Crystal; Symmetry; System; experimental value; Functional; Remark; Result
CoAuGe2; Pmn21, no. 31; uniaxial strain ε = -4.5% along [100]; -; DFT (PBE); -; average volume per atom 16 A^3/atom
Te; C2/m; at 1 GPa; -; MS2; doubtful: the k-mesh, or the interpolation on it, may be too coarse; DOS near E_F (about ±0.4 eV) 0.443 states/eV per atom
La2AuAgAl6; P4mm; -; -; PET-OMAD-S (machine-learned potential); -; stiffness matrix element C44 47.62 GPa
ordered Nb0.5Ta0.5C; P4/mmm, no. 123; -; -; DFT (PBEsol); -; "DOS near E_F (about ±0.2 eV) 0.344 states/eV per atom; Fermi velocity averaged over the Fermi surface 8.515 10⁵ m/s"
anatase-type SnO2; -; -; SnO2 (P42/mnm): band gap = 3.47 eV (298 K); GW (G₀W₀@PBE); -; calculated band-gap energy 3.1 eV
ZrGe; Cmcm, no. 63; -; -; RPBE; -; ΔE_f -0.6 eV/atom
Zr3Si5C8; P-4, no. 81; (100) plane strained biaxially by +0.5%; -; DFT (PBE); -; electron band mass 0.46 m_e
TiTaW2Mo4; P4/mmm; -; -; EAM (force field); -; bulk modulus B 253 GPa
HgZrH6; R-3m, no. 166; -; -; DFT (PBEsol); -; average volume per atom 8 A^3/atom
AuIn2Sb2; P-3m1, no. 164; under 2 GPa pressure; -; DFT (PBE); doubtful: the cells may differ in a second way, such as a distortion that only some of them made, so their differences needn't come from the stated change; "unit-cell parameter a 3.322 Å; cell parameter along the c axis 25.83 Å; calculated density 9.013 g/cm^3; average nearest-neighbor distance 3.134 Å; ΔV/V -4.184 %"
ordered AlTa0.5Nb0.5O4; Cm, no. 8; (010) plane strained biaxially by -1.2%; -; DFT (PBE); -; "strain-induced change in total energy 4.150 meV/atom; average of the two in-plane principal stresses (tension taken as positive) -4.483 GPa"
hexagonal CuSe; -; -; formation enthalpy = -39.6 kJ/mol (at 298 K, by calorimetry); DFT (PBEsol); -; ΔE_f -0.1 eV/atom
SnPtS4; P2/m; -; -; PBE+D3(BJ); -; electron band mass 0.48 m_e
LiPdGa2; Fm-3m, no. 225; -; volume = 13.87 Å³/atom (diffraction); DFT (PBEsol); -; average volume per atom 14 A^3/atom
ZrNbN2; P-6m2, no. 187; (0001) plane strained biaxially by +1.5%; -; DFT (PBE); without LO-TO splitting; highest Γ-point phonon frequency 616 1/cm
Ba2TiO4; I4/mmm; on the lattice of Sr2TiO4; -; MACE-MPA-0 (machine-learned potential); -; stiffness matrix element C44 27.90 GPa